Simulation summary

formula; symmetry; case; method; remark; result; observed
La2Rh2Ag; P2/m; -1.2% (001) biaxial strain; r²SCAN+SOC; -; electronic density of states near the Fermi level (within about 0.2 eV) 0.508 states/eV per atom; -
Mo2Sn3Sb; Fmm2; -; HSEsol; -; electronic density of states near the Fermi level (within about 0.2 eV) 0.316 states/eV per atom; -
Zr2PtH2; I4/mmm; -; HISS; -; electronic density of states near the Fermi level (within about 0.2 eV) 0.528 states/eV per atom; -
Nb5Ru; P4/mmm; +0.8% axial strain in the [100] direction; rVV10; -; "electronic density of states near the Fermi level (within about 0.2 eV) 0.838 states/eV per atom; energy difference ΔE with respect to the unstrained lattice 0.547 meV atom⁻¹; stress along the uniaxial loading direction (positive for tension) 1.307 GPa"; -
hcp Al; P63/mmc; -1.6% axial strain in the [0001] direction; vdW-DF3-opt1; -; "electronic density of states near the Fermi level (within about 0.2 eV) 0.410 states/eV per atom; mean Fermi speed 15.23 10⁵ m/s; stress along the uniaxial loading direction (positive for tension) -1.567 GPa"; -
BaCaMg; Imma; -; r²SCAN; -; "electronic density of states near the Fermi level (within about 0.2 eV) 1.127 states/eV per atom; polarization-averaged intraband plasma energy 2.505 eV; product of resistivity and electron mean free path, averaged over directions 26.83 10⁻¹⁶ Ω m²"; -
ScNi4Ga; F-43m; -; HSE06; -; electronic density of states near the Fermi level (within about 0.2 eV) 0.509 states/eV per atom; -
EuMg6In2; P4/mmm; -; r²SCAN; doubtful; "electronic density of states near the Fermi level (within about 0.2 eV) 0.513 states/eV per atom; electron spin polarization in an energy window around EF 29.11 %"; -
MnNiIrPt; Pmmm; on the lattice of VNiIrPt; r²SCAN; -; "electronic density of states near the Fermi level (within about 0.2 eV) 0.890 states/eV per atom; mean Fermi speed 3.376 10⁵ m/s; electron spin polarization in an energy window around EF 34.59 %; largest atomic spin magnetic moment 3.593 Bohr magnetons"; -
L12 Fe3Ga; -; [001]–[110] shear strain: +1.5%; vdW-DF-cx; -; "electronic density of states near the Fermi level (within about 0.2 eV) 0.568 states/eV per atom; mean Fermi speed 2.666 10⁵ m/s; electron spin polarization in an energy window around EF -5.83 %; largest atomic spin magnetic moment 2.305 Bohr magnetons; energy difference ΔE with respect to the unstrained lattice 1.073 meV atom⁻¹; shearing stress 1.976 GPa"; unstrained Fe3Ga (Fm-3m): ordered moment 2.5 μB (for Fe)
Cu3Au-type Mn3Ge; -; -1.2% axial strain in the [001] direction; WC; -; "electronic density of states near the Fermi level (within about 0.2 eV) 1.204 states/eV per atom; mean Fermi speed 1.351 10⁵ m/s; electron spin polarization in an energy window around EF -48.29 %; largest atomic spin magnetic moment 2.317 Bohr magnetons"; unstrained Mn3Ge (Pm-3m): ordered moment 0.87 μB (powder, for Mn, saturation magnetisation per Mn)
ordered GeSSe0.5Te0.5; P3m1; -; PBEsol; -; electronic density of states near the Fermi level (within about 0.2 eV) 0.419 states/eV per atom; -
Ti4Al3; P6/mmm; -; LDA; -; "electronic density of states near the Fermi level (within about 0.2 eV) 0.605 states/eV per atom; Hill shear modulus 103.8 GPa; isotropic Young's modulus in the Voigt–Reuss–Hill (VRH) scheme 246.5 GPa; elastic constant C11 279.5 GPa; elastic constant C12 47.47 GPa; elastic constant C13 67.67 GPa"; -
Ga2N; P63mc; -; HSE06; -; electronic density of states near the Fermi level (within about 0.2 eV) 0.124 states/eV per atom; -
BaPdZnIn; R3m; -; LDA; -; "electronic density of states near the Fermi level (within about 0.2 eV) 0.511 states/eV per atom; mean Fermi speed 4.959 10⁵ m/s"; -
ordered Ta0.5Nb0.5SiP; P4mm; -; PBEsol; -; "electronic density of states near the Fermi level (within about 0.2 eV) 0.242 states/eV per atom; Hill shear modulus 95.64 GPa; isotropic Young's modulus in the Voigt–Reuss–Hill (VRH) scheme 245.0 GPa; elastic constant C11 330.4 GPa; elastic constant C12 113.5 GPa; elastic constant C13 94.43 GPa"; -
Ga2Al2N3P; P3m1; +2.4% axial strain in the [1-100] direction; PBEsol; -; "electronic density of states near the Fermi level (within about 0.2 eV) 0.056 states/eV per atom; energy difference ΔE with respect to the unstrained lattice 4.401 meV atom⁻¹; stress along the uniaxial loading direction (positive for tension) 4.879 GPa"; -
Fe4ZrSi3; P4/mmm; -; LDA (VWN); -; electronic density of states near the Fermi level (within about 0.2 eV) 0.385 states/eV per atom; -
Rh2Co3Ni; C2/m; ε = +2% along [001], all other strain components zero; TM; -; "electronic density of states near the Fermi level (within about 0.2 eV) 1.119 states/eV per atom; electron spin polarization in an energy window around EF -42.85 %; largest atomic spin magnetic moment 1.942 Bohr magnetons"; -
V2Sn; I4/mmm; under biaxial strain of +2% in the (100) plane, other dimensions fixed; r²SCAN+SOC; -; "electronic density of states near the Fermi level (within about 0.2 eV) 0.639 states/eV per atom; mean Fermi speed 3.315 10⁵ m/s; energy difference ΔE with respect to the unstrained lattice 13.06 meV atom⁻¹; direction-averaged in-plane stress σip (positive for tension) 6.363 GPa"; -
B19 VPt; -; -1.6% axial strain in the [010] direction; HSE06; -; "electronic density of states near the Fermi level (within about 0.2 eV) 0.737 states/eV per atom; mean Fermi speed 4.292 10⁵ m/s; energy difference ΔE with respect to the unstrained lattice 5.896 meV atom⁻¹; stress along the uniaxial loading direction (positive for tension) -8.670 GPa"; -
PdNiO2; R-3m; +0.5% (0001) biaxial strain; r²SCAN+SOC; -; "electronic density of states near the Fermi level (within about 0.2 eV) 0.594 states/eV per atom; mean Fermi speed 3.043 10⁵ m/s; energy difference ΔE with respect to the unstrained lattice 0.552 meV atom⁻¹; direction-averaged in-plane stress σip (positive for tension) 1.641 GPa"; -
Cd2Si; Fm-3m; -; vdW-DF-C09; -; "electronic density of states near the Fermi level (within about 0.2 eV) 0.232 states/eV per atom; mean Fermi speed 9.618 10⁵ m/s; Hill shear modulus 18.10 GPa; isotropic Young's modulus in the Voigt–Reuss–Hill (VRH) scheme 49.76 GPa; elastic constant C11 89.32 GPa; elastic constant C12 54.67 GPa"; -
Nb3Co2Cu; P-3m1; -; PBEsol+SOC; -; electronic density of states near the Fermi level (within about 0.2 eV) 0.865 states/eV per atom; -